Within HSE, Na substituting for Li in CsLiHgTe2 (I-4m2) (1 in 5) is found to have a calculated widest gap near the Fermi level of 1.410 eV and a calculated gap between filled and empty levels of 1.410 eV. In experiments on BP (F-43m), the band gap is 2.0 eV (adamantine, 300 K). zinc-blende BP was studied in r2SCAN-L, where its calculated widest gap near the Fermi level equals 1.408 eV and its calculated gap between filled and empty levels equals 1.408 eV. Within HSE, monoclinic GeSH₂ (Cm) is found to have a calculated widest gap near the Fermi level of 3.083 eV and a calculated gap between filled and empty levels of 3.083 eV. Se substituting for Ni in Ba3NiO4 (R-3c) (1 in 4) was studied in r²SCAN, where its calculated widest gap near the Fermi level equals 1.261 eV and its calculated gap between filled and empty levels equals 1.261 eV. A neutral Cd-site vacancy (VCd) in rhombohedral cadmium tin tungsten oxide Cd₃Sn₃WO₁₂ (R3) (38-atom host supercell) was studied in DD-PBE0, where its calculated widest gap near the Fermi level equals 2.345 eV, its calculated gap between filled and empty levels equals 2.345 eV, its net spin moment of the cell equals 2 μB and its largest spin moment on one atom equals 0.810 μB. Within r2SCAN+SOC, BiInO3 (R3c) is found to have a calculated widest gap near the Fermi level of 3.110 eV and a calculated gap between filled and empty levels of 3.110 eV. Experimentally, undoped Zn2GeO4 (R-3) has a band gap of 4.4 eV (powder, diffuse reflectance). B incorporated on the Ge sublattice (BGe) in tetragonal Zn₂GeO₄ (I4₁/amd) (on 1 of 4 sublattice sites) was studied in DD-PBE0 (remark: doubtful: a hybrid seldom loses a moment, so this one has probably kept a false state from its start), where its calculated widest gap near the Fermi level equals 2.932 eV, its calculated gap between filled and empty levels equals 0.000 eV, its net spin moment of the cell equals 0.000 μB and its largest spin moment on one atom equals 0.000 μB. Experiment gives undoped Cu2ZnGeS4 (stannite, I-42m) a band gap of 2.25 eV (300 K, direct). Within HSE, Fe substituting for Cu in stannite Cu2ZnGeS4 (I-42m) (1 in 10) (remark: doubtful) is found to have a calculated widest gap near the Fermi level of 0.946 eV. In the lab, BaSi2 (Pnma) shows a band gap of 1.3 eV (orthorhombic, BaSi2 type, 300 K, indirect; one of two listed values). Within HSE, BaSi2 (Pnma) is found to have a calculated widest gap near the Fermi level of 1.104 eV and a calculated gap between filled and empty levels of 1.104 eV. trigonal Al₆P₂AsSb₃ (P3m1) was studied in PBEsol0+SOC, where its calculated widest gap near the Fermi level equals 1.269 eV and its calculated gap between filled and empty levels equals 1.269 eV. When Sr4Ti3O10 (I4/mmm) is measured, the band gap is 3.39 eV (film, 49.3 nm, in the basal plane, ellipsometry and reflectivity). Y substituting for Sr (9-fold site) in Sr4Ti3O10 (I4/mmm) (25% Y) was studied in BLYP (remark: doubtful), where its calculated widest gap near the Fermi level equals 1.968 eV. Na incorporated on the Mg sublattice (NaMg) in monoclinic MgBrAt (C2/m) (on 1 of 12 sublattice sites) was studied in r2SCAN+D4, where its calculated widest gap near the Fermi level equals 3.105 eV and its calculated gap between filled and empty levels equals 0.000 eV. Within HSE, Pt incorporated on the B sublattice (PtB) in cubic AgBC₄N₄ (P4̄3m) (on 1 of 4 sublattice sites) is found to have a calculated widest gap near the Fermi level of 4.491 eV, a calculated gap between filled and empty levels of 0.000 eV, a net spin moment of the cell of 1 μB and a largest spin moment on one atom of 0.150 μB. As measured, undoped Zn2TiO4 (cubic inverse spinel, Fd-3m) has an optical gap of 3.44 eV (direct Tauc plot, phase assigned within multiphase powder, diffuse reflectance Tauc plot). Li substituting for Zn (4-fold site) in Zn2TiO4 (Imma) (1 in 8) was studied in HSE (remark: doubtful: a hybrid seldom loses a moment, so this one has probably kept a false state from its start), where its calculated widest gap near the Fermi level equals 3.130 eV, its calculated gap between filled and empty levels equals 0.000 eV, its net spin moment of the cell equals 0.001 μB and its largest spin moment on one atom equals 0.000 μB. Si substituting for Sn in CsKZnSn (P21/m) (1 in 8) was studied in HSE, where its calculated widest gap near the Fermi level equals 0.560 eV and its calculated gap between filled and empty levels equals 0.560 eV. Ba incorporated on the Rb sublattice (BaRb) in tetragonal RbCaH₂F (P4/mmm) (on 1 of 6 sublattice sites) was studied in DD-r2SCANH, where its calculated widest gap near the Fermi level equals 4.588 eV and its calculated gap between filled and empty levels equals 0.000 eV. Within r2SCAN-L, clinohedrite (CaH₂ZnSiO₅) is found to have a calculated widest gap near the Fermi level of 3.965 eV and a calculated gap between filled and empty levels of 3.965 eV. The neutral H interstitial (Hᵢ) in monoclinic magnesium nickel oxide Mg₅NiO₆ (C2/m) (36-atom host supercell) was studied in HSE, where its calculated widest gap near the Fermi level equals 3.397 eV, its calculated gap between filled and empty levels equals 3.397 eV, its net spin moment of the cell equals 5 μB and its largest spin moment on one atom equals 1.698 μB. A neutral O vacancy (site 2 of 3) in Sr2Bi2O5 (P21/c) (36-atom cell) was studied in Hartree-Fock, where its calculated widest gap near the Fermi level equals 7.369 eV and its calculated gap between filled and empty levels equals 7.369 eV. Within DD-PBE0, orthorhombic magnesium vanadium oxide MgVO₃ (Cmcm) (remark: doubtful) is found to have a calculated widest gap near the Fermi level of 5.061 eV. Within HSE, Rh incorporated on the Os sublattice (RhOs) in cubic Cs₂OsZnC₆N₆ (Fm3̄m) (on 1 of 4 sublattice sites) is found to have a calculated widest gap near the Fermi level of 3.402 eV, a calculated gap between filled and empty levels of 1.643 eV, a net spin moment of the cell of 1 μB and a largest spin moment on one atom of 0.591 μB. rhombohedral magnesium nickel oxide MgNi₄O₈ (R3̄m) was studied in HSE, where its calculated widest gap near the Fermi level equals 1.676 eV, its calculated gap between filled and empty levels equals 1.676 eV and its largest spin moment on one atom equals 1.708 μB. When AlAs (F-43m) is measured, the band gap is 2.2 eV (0 K). Within GGA-PBEsol, wurtzite AlAs is found to have a calculated widest gap near the Fermi level of 1.653 eV and a calculated gap between filled and empty levels of 1.653 eV. Sn incorporated on the Ir sublattice (SnIr) in trigonal potassium lead iridium hydride KPbIrH₆ (P3m1) (25% Sn doping) was studied in optB86b-vdW, where its calculated widest gap near the Fermi level equals 1.213 eV and its calculated gap between filled and empty levels equals 0.000 eV. Within DD-r2SCANH, a neutral Mg-site vacancy (VMg) in hexagonal rubidium magnesium chloride RbMgCl₃ (P6₃/mmc) (40-atom host supercell) (remark: doubtful: the run may have ended in a false, metastable or unconverged electronic or spin state) is found to have a calculated widest gap near the Fermi level of 6.665 eV, a calculated gap between filled and empty levels of 0.000 eV and a largest spin moment on one atom of 0.359 μB. When SnO2 (Pbcn) is measured, the band gap is 3.74 eV (film, optical transmission). Y substituting for Sn in α-PbO2-type SnO2 (Pbcn) (1 in 8) was studied in HISS, where its calculated widest gap near the Fermi level equals 3.009 eV, its calculated gap between filled and empty levels equals 0.615 eV, its net spin moment of the cell equals 1 μB and its largest spin moment on one atom equals 0.440 μB. Within DSH, tetragonal scandium gallium aluminum nitride ScGa₃Al₂N₆ (P4̄m2) is found to have a calculated widest gap near the Fermi level of 4.203 eV and a calculated gap between filled and empty levels of 4.203 eV. Experiment gives ZnTe (P63mc) a band gap of 2.3 eV (nanostructure, micro-photoluminescence of single nanowires at room temperature). Within HSE, Nb incorporated on the Zn sublattice (NbZn) in wurtzite ZnTe (on 1 of 18 sublattice sites) is found to have a calculated widest gap near the Fermi level of 0.804 eV, a net spin moment of the cell of 3 μB and a largest spin moment on one atom of 1.860 μB. Within GGA-PBEsol, Y incorporated on the In sublattice (YIn) in 3R-CuInO₂ (on 1 of 7 sublattice sites) is found to have a calculated widest gap near the Fermi level of 0.673 eV and a calculated gap between filled and empty levels of 0.673 eV. Co substituting for Ni (site 1 of 2) in CsNiF3 (R3m) (1 in 6) was studied in r²SCAN, where its calculated widest gap near the Fermi level equals 1.692 eV and its calculated gap between filled and empty levels equals 1.692 eV. When undoped PtS (P42/mmc) is measured, the band gap is 0.64 eV (thermal gap). Si incorporated on the S sublattice (SiS) in tetragonal platinum sulfide PtS (P4₂/m) (12.5% Si doping) was studied in DD-r2SCANH, where its calculated widest gap near the Fermi level equals 0.583 eV and its calculated gap between filled and empty levels equals 0.583 eV. Within HISS, F substituting for O (site 1 of 3) in NaH3N2C2O3 (P21/m) (1 in 12) is found to have a calculated widest gap near the Fermi level of 3.088 eV, a calculated gap between filled and empty levels of 3.088 eV, a net spin moment of the cell of 1 μB and a largest spin moment on one atom of 0.385 μB.